Simulation summary

O6Pb2SnTi in P4mm, No. 99
functional: PBEsol
atomic volume: 13.0 Å3/atom

AlCo4Ga3 in Im-3m, No. 229
functional: LDA
atomic volume: 11.1 Å3/atom

CHf3N2 in P-3m1, No. 164
functional: PET-OMat-S (machine-learned potential)
atomic volume: 12.0 Å3/atom

GeO4Si in I-4, No. 82
functional: PBE
atomic volume: 15.7 Å3/atom

CuAg2TeS3I in Cm
functional: PBE
atomic volume: 25.4 Å3/atom

β-ruthenium tetraphosphide in P-1, No. 2
functional: PET-OMAD-S (machine-learned potential)
atomic volume: 15.3 Å3/atom
lab value: volume 15.44 Å³/atom (diffraction)

CGe2Si3 in P3m1, No. 156
functional: PET-OMat-S (machine-learned potential)
atomic volume: 17.7 Å3/atom

HfMo2Se8W in Pmm2, No. 25
functional: rev-vdW-DF2
atomic volume: 21.9 Å3/atom

Ag3O4 in P21/c
functional: PBE
atomic volume: 13.9 Å3/atom
lab value: volume 12.84 Å³/atom (diffraction)

Nb2Se3 in P21/m, No. 11
functional: PBE
atomic volume: 20.6 Å3/atom
lab value: volume 20.02 Å³/atom (diffraction)

C14 Laves phase Co2Ta
functional: PBE
atomic volume: 12.7 Å3/atom
lab value: Co2Ta (Fd-3m): volume 12.59 Å³/atom (diffraction)

indium (In) in Im-3m, No. 229
functional: PBE
atomic volume: 27.8 Å3/atom
lab value: In (I4/mmm): volume 25.49 Å³/atom (diffraction)

SrHfRu2Ge2 in Pmn21
functional: PBE
atomic volume: 19.4 Å3/atom

GeAsSe in Pnna
functional: r2SCAN+D3(BJ)
atomic volume: 25.5 Å3/atom
lab value: volume 24.94 Å³/atom (diffraction)

L12 TiCo3 in Pm-3m
functional: MEAM (force field)
atomic volume: 11.7 Å3/atom
lab value: volume 11.80 Å³/atom (diffraction)

titanium dioxide (TiO2) in P3121, No. 152
functional: LDA
atomic volume: 19.1 Å3/atom
lab value: TiO2 (P42/mnm): volume 10.39 Å³/atom (diffraction)

C3PbSi2 in Imm2, No. 44
functional: PBE
atomic volume: 12.7 Å3/atom

spinel magnesium indium oxide
functional: PBEsol
atomic volume: 12.8 Å3/atom

As2GaIn2Sb in P3m1, No. 156
functional: PBE
atomic volume: 29.9 Å3/atom

Ca3Ag3AsP2 in P-62m
functional: r2SCAN
atomic volume: 20.4 Å3/atom

AlCu in R-3m
functional: vdW-DF
atomic volume: 14.6 Å3/atom
lab value: AlCu (C2/m): volume 14.03 Å³/atom (diffraction)

zincblende gallium nitride in F-43m, No. 216
functional: PBE+D3
atomic volume: 12.0 Å3/atom
lab value: GaN (P63mc): volume 11.52 Å³/atom (diffraction)

CGeSi4 in P-1, No. 2
functional: PBEsol
atomic volume: 16.7 Å3/atom

Ni2RuSi3 in P-4m2, No. 115
functional: PET-OMat-S (machine-learned potential)
atomic volume: 13.6 Å3/atom